Calculated properties

Crystal  Space group  Method  Average volume per atom [Å³/atom]  experiment
hexagonal NaPbBiCl6  P-6, hexagonal  r²SCAN+rVV10  23.2  -
hexagonal GdZnGa  P-6m2, hexagonal  PBE  20.9  -
stibivanite (VSb2O5)  C2/c  r2SCAN  15.1  volume 14.76 Å³/atom (diffraction)
cubic Au2ZrAl  Fm-3m, cubic  r2SCAN  18.1  -